Within PBE, O8 Si3 Sn1 (Fmm2) (under 2 GPa) is found to have a V/N of 20.1 Å³/atom.
Within PBEsol, rutile hafnium dioxide (P42/mnm) is found to have a V/N of 12.3 Å³/atom. As measured, HfO2 (P21/c) has a volume of 11.53 Å³/atom (diffraction).